Crystal, Space group, Functional, Electron effective mass [m_0], experimental value
zincblende CdSe, -, LDA, 0.04, "CdSe (F-43m): electron mass 0.119 m_e (film, doped, 10.5 nm, 4.2 K, cyclotron resonance)"
Cd3HgBe2Te6, P3m1, r2SCAN, 0.11, -